Computed values

C16H11IO (P1); LDA; theoretical band gap: 2.1 eV
MnUBa2O6 (Fm-3m); TPSSh; theoretical band gap: 0.8 eV
Ta2Ge (I4/mcm); PBEsol; theoretical band gap: 0.0 eV [measured: Ta2Ge (phase not stated): band gap 0 eV (a metal, no gap)]
C10H8Br2F2N2Ni (P-1), at 0.5 GPa; HSE06; theoretical band gap: 3.6 eV
InCuSe2 (Ima2), C2 atomic arrangement; r2SCAN; theoretical band gap: 0.0 eV [measured: InCuSe2 (chalcopyrite, I-42d): band gap 1.04 eV (single crystal, 300 K, spectroscopic ellipsometry)]
Mo4Ti3 (I4/mmm), pressurized to 10 GPa; r2SCAN; theoretical band gap: 0.0 eV
HfCe2O6 (P-3m1), -3% [0001] uniaxial strain; WC; theoretical band gap: 1.7 eV
Nb (Im-3m), +3.6% shear strain between [110] and [001]; SCAN; theoretical band gap: 0.0 eV [measured: unstrained Nb (Im-3m): band gap 0 eV (a metal, no gap)]
MnO (P63mc), lattice fixed to that of CdO; PBEsol; theoretical band gap: 0.0 eV [measured: unstrained MnO (Fm-3m): band gap 3.7 eV]
Ni7Mo (P-6m2), (0001) biaxial strain, ε = -1%; PBEsol; theoretical band gap: 0.0 eV
OsMn3Y2Si4 (P-4m2); HSE06; theoretical band gap: 0.0 eV
Ta2HfTe6 (C2/m), pressurized to 3 GPa; LDA; theoretical band gap: 0.0 eV
MgCoTi2 (F-43m); HSE06 (remark: doubtful); theoretical band gap: 0.0 eV
MgPb3Se4 (R-3m), +0.75% [1-100] uniaxial strain; PBEsol; theoretical band gap: 0.2 eV
TiTa2SnO8 (P2/m), pressurized to 7.5 GPa; PBEsol; theoretical band gap: 0.0 eV
ScInAl2N4 (P3m1); GW (G0W0 from PBEsol); theoretical band gap: 2.8 eV